* Ba₅YC₆ (C2/m): GGA-PBEsol volume per atom 22.4 Å3/atom
* Al₆C₃N₂ (R3̄m), at a pressure of 6 GPa: HSE computed min. direct gap 1.084 eV
* TaRh (Pmma): RPA@r2SCAN E_f -0.46 eV/atom
* CdMg4S3Te2 (Imm2): mBEEF computed min. direct gap 2.281 eV
* WMo₆ (C2/m), ε_biax = +1.6% in the (001) plane: PET-OMat-S (machine-learned potential) E(ε) − E(0) 9.891 meV atom⁻¹, half-trace of the in-plane stress tensor (compression negative) 6.193 GPa
* ScGe₂SbTe₅ (P3m1), ε_biax = +2% in the (0001) plane: rev-vdW-DF2 volume per atom 29.8 Å3/atom
* HfTi₂N₃ (C2/m), ε_biax = -1% in the (010) plane: DFT-LDA computed band gap 0.00 eV
* Bi₂CN₂O₂ (P3̄m1): DFT-LDA lowest Γ-point phonon frequency excluding acoustic modes (imaginary reported as negative) 69.12 cm⁻¹
* Kr (Im-3m): rVV10 (remark: doubtful: two programs disagree under rVV10) directionally averaged hole effective mass (harmonic mean) 1.680 m_0
* CaF2 (Fm-3m), -0.5% uniaxial strain along [111]: HSE unit-cell edge length a 5.465 angstrom, theoretical density 3.178 g cm⁻³, nearest-neighbor distance averaged over all atoms 2.358 angstrom, minimum distance from Ca to its nearest neighbors 2.358 angstrom, longest center-to-vertex distance in the Ca coordination polyhedron 2.369 angstrom, mean transverse strain ε_trans 0.164 % [lab value: unstrained CaF2 (Fm-3m): a = 5.45 Å; unstrained CaF2 (cubic, Fm-3m): density = 3.18 g/cm³ (293 K)]
* YGaO₃ (Imma): SevenNet-0+D3(BJ) (machine-learned potential) (remark: without LO-TO splitting) top zone-centre optical mode 681 cm⁻¹
* Co (Fm-3m), -3% uniaxial strain along [001]: r²SCAN total magnetic moment per atom 1.86 μB/atom [lab value: unstrained Co (fcc, Fm-3m): saturation moment per atom = 1.7 μB (bulk phase value)]
* OsCl4 (Cmmm): r2SCAN+rVV10 volume per atom 23.2 Å3/atom
* AgPtB (P3̄m1), -3% strain applied along the [112̄0] axis: r²SCAN (remark: doubtful: the cells may differ in a second way, such as a distortion that only some of them made, so their differences needn't come from the stated change) electronic density of states near the Fermi level (within about 0.4 eV) 0.347 states/eV per atom
* MnFe₂Al (F4̄3m): r²SCAN (remark: not the ground state) C12 135.4 GPa, C44 117.7 GPa, highest spin magnetic moment among all atomic sites 3.358 Bohr magnetons, isotropic Poisson ratio (VRH) 0.313, longitudinal wave speed c_L in a polycrystal 6.128 km s⁻¹, transverse elastic wave velocity in the polycrystal 3.198 km s⁻¹
* PbHgZnTe₃ (I4mm), at a pressure of 1 GPa: GGA-PBEsol volume per atom 27.4 Å3/atom
* Fr₂SnH₆ (P3̄m1): HSE volume per atom 19.4 Å3/atom
* NiMoH₆ (R3̄m): SOGGA E_f 0.22 eV/atom
* Ba₂CdP₂ (Cmc2₁): r²SCAN directionally averaged hole effective mass (harmonic mean) 0.404 m_0
* Co₃PtNi₂ (P2/m), +2.25% strain applied along the [010] axis: HSE computed band gap 0.00 eV
* C₁₈H₁₄O₂S₂ (P1̄): rVV10 volume per atom 10.2 Å3/atom [lab value: volume = 10.94 Å³/atom (293 K, diffraction)]
* Ba3Y4O9 (R3), -1.2% biaxial strain in the (0001) plane: PET-MAD-S 1.6 (machine-learned potential) (remark: doubtful) volume per atom 16.8 Å3/atom
* RuCo₄NiIn₂ (R3̄m): PET-OMat-S (machine-learned potential) (remark: without LO-TO splitting) top zone-centre optical mode 234 cm⁻¹
* NbCo₄Ti₅ (P4/mmm): TPSS total magnetic moment per atom 0.33 μB/atom
* Bi₄SSeTe₄ (R3m), -1% strain applied along the [112̄0] axis: r2SCAN+rVV10 volume per atom 32.3 Å3/atom
* VNi₇ (Fm3̄m), +3% (001) biaxial strain, out-of-plane dimension fixed: GGA-PBEsol nearest-neighbor distance averaged over all atoms 2.500 angstrom, minimum distance from Ni to its nearest neighbors 2.500 angstrom, longest center-to-vertex distance in the Ni coordination polyhedron 2.537 angstrom
* FeZn₆Ga₆ (C2/m): r²SCAN volume per atom 15.4 Å3/atom
* LuAlH₆ (R3̄m), at a pressure of 8 GPa: DFT-LDA computed min. direct gap 2.465 eV
* MgZnLa₂In₂ (Cmcm): r²SCAN electronic density of states near the Fermi level (within about 0.4 eV) 0.853 states/eV per atom, total energy with respect to the Immm-ordered phase 12.05 meV atom⁻¹
* Lu₂IrCo (P4/mmm), at a pressure of 10 GPa: HSE electronic density of states near the Fermi level (within about 0.2 eV) 0.272 states/eV per atom, spin polarisation in the vicinity of the Fermi level 6.33 %, highest spin magnetic moment among all atomic sites 1.503 Bohr magnetons
* V₂Ti₃Si₄ (P2₁/c), +1.5% (001) biaxial strain, out-of-plane dimension fixed: r²SCAN nearest-neighbor distance averaged over all atoms 2.480 angstrom, minimum distance from V to its nearest neighbors 2.573 angstrom, longest center-to-vertex distance in the V coordination polyhedron 2.709 angstrom
* TiRhCoIn (I4̄m2): PET-OMat-S (machine-learned potential) bulk modulus K 161 GPa